Calculated properties

Formula, Symmetry, experiment, Functional, Volume in the random-phase approximation [Å³ per atom]
BeAl2S4, No. 121, -, the RPA on the volume (on PBEsol's orbitals), 19.01
LiMgAlF6, No. 150, -, the RPA on the volume (on PBEsol's orbitals), 10.02
SrHgCl4, No. 88, -, the RPA on the volume (on PBEsol's orbitals), 27.14
rock-salt TlCl, Fm-3m, TlCl (Pm-3m): volume = 29.68 Å³/atom (diffraction), the RPA on the volume (on PBEsol's orbitals), 33.34
Fr2ZrCdPo4, C2, -, the RPA on the volume (on PBEsol's orbitals), 45.10
Fr2PdBr2Cl2, No. 64, -, the RPA on the volume (on PBEsol's orbitals), 36.10
Sr2SiS4, P21/m, -, the RPA on the volume (on PBEsol's orbitals), 24.14
Ra2BiI, No. 166, -, the RPA on the volume (on PBEsol's orbitals), 49.51
Ba2ZrSnO6, Fm-3m, -, the RPA on the volume (on PBEsol's orbitals), 14.38
grumiplucite (Bi2HgS4), -, volume = 25.32 Å³/atom (diffraction), the RPA on the volume (on PBEsol's orbitals), 25.29
NaNbTeO6, No. 146, -, the RPA on the volume (on PBEsol's orbitals), 12.38
ordered TlBr0.25Cl0.75, No. 47, -, the RPA on the volume (on PBEsol's orbitals), 28.57